DFT results

Mg$_2$MnSbO$_6$ (space group No. 1), at 300 kelvin by r2SCAN+U => κ$_{lat}$ (a axis) 12 W/mK, lattice thermal conductivity along the b axis 11 W/mK, lattice thermal conductivity along the c axis 13 W/mK
CuAuS$_4$ (space group No. 13), at 600 kelvin by DFT-r2SCAN => lattice thermal conductivity (k$_L$) 3.1 W/mK, isotopically pure lattice thermal conductivity 3.1 W/mK, phonon thermal conductivity for a grain size of 100 nm 2.0 W/mK, lattice thermal diffusivity (D$_{lat}$) 1.5 mm²/s, volumetric heat capacity at constant volume 2.11 MJ/(m³ K), heat-capacity-weighted anharmonic linewidth (% of frequency) 5.1
YMnInSe$_3$ (space group No. 11), at 300 kelvin by r2SCAN+rVV10 => κ$_{lat}$ (a axis) 0.42 W/mK, lattice thermal conductivity along the b axis 1.0 W/mK, lattice thermal conductivity along the c axis 0.49 W/mK
AlTaO$_4$ (space group No. 30), at 300 kelvin by DFT-r2SCAN => κ$_{lat}$ (a axis) 8.9 W/mK, lattice thermal conductivity along the b axis 8.4 W/mK, lattice thermal conductivity along the c axis 6.1 W/mK; vs experimental value: AlTaO4 (C2/m): thermal conductivity 3.9 W/(m K) (polycrystal, 94.5% dense, 298 K, laser flash with DSC heat capacity)